Q: What does r2SCAN+U give for ZnCoFe2V2O10 (Pmn2_1, #31)?
A: The net magnetic moment is 0.0 μB per atom.

Task: estimate the r²SCAN result for MgScSbO5 (P2_1/c, #14).
Answer: net magnetic moment 0.0 μB per atom

Task: estimate the r²SCAN result for Al6O8(O2) (P-1).
Answer: net magnetic moment 0.0 μB per atom

Task: estimate the r²SCAN result for BaTaAg (Pmmn, #59).
Answer: net magnetic moment 0.0 μB per atom

Task: estimate the r2SCAN+rVV10 result for FeCuAsI (P2_1/c, #14).
Answer: net magnetic moment 0.0 μB per atom

Task: estimate the r²SCAN result for WFeSi (Cmcm, #63).
Answer: net magnetic moment 0.0 μB per atom

Q: What does r²SCAN give for Sc3Al2B3O12 (Ia-3d, #230)?
A: The net magnetic moment is 0.0 μB per atom.

Measurements on Fe2MnSi (Fm-3m) find a saturation moment per atom of 0.625 μB (isothermal magnetization at 100 K).
Q: What does r²SCAN give for Fe2MnSi (Fm-3m)?
A: The net magnetic moment is 0.0 μB per atom.